Computed values

With DFT (LDA), we obtain for kesterite Cu₂ZnSnS₄ a volume per atom of 18.8 Å^3/atom. Measurements on Cu2ZnSnS4 (I-4) find a volume of 20.02 Å³/atom (293 K, diffraction). With DFT (PBEsol), we obtain for Na₂SrGeS₄ (space group No. 161) a volume per atom of 22.9 Å^3/atom. In the lab, it shows a volume of 23.15 Å³/atom (296 K, diffraction). With rev-vdW-DF2, we obtain for C14 ScMn₂ (space group No. 194) a volume per atom of 13.6 Å^3/atom. With vdW-DF3-opt2, we obtain for natrotantite (Na₂Ta₄O₁₁) a volume per atom of 12.1 Å^3/atom. In the lab, Na2Ta4O11 (R-3c) shows a volume of 11.99 Å³/atom (diffraction). With PET-OMATPES (a learned potential that was trained on r2SCAN), at its own relaxed structure and not DFT's, we obtain for cerussite (PbCO3) (space group Pnma) a volume per atom of 13.4 Å^3/atom. Experiment gives it a volume of 13.54 Å³/atom (diffraction). With r2SCAN+D3, we obtain for Ca5(BO3)3F (space group Cm) a volume per atom of 12.4 Å^3/atom. In experiments on Ca5(BO3)3F (Cm), the volume is 12.59 Å³/atom (diffraction). Calculations on tetragonal Mo₅Si₃ (space group No. 140) with DFT (PBEsol) yield a volume per atom of 14.1 Å^3/atom. In experiments on it, the volume is 14.17 Å³/atom (diffraction). Calculations on antifluorite K₂Se (space group No. 225) with HSEsol yield a volume per atom of 36.7 Å^3/atom. Experimentally, it has a volume of 37.69 Å³/atom (diffraction).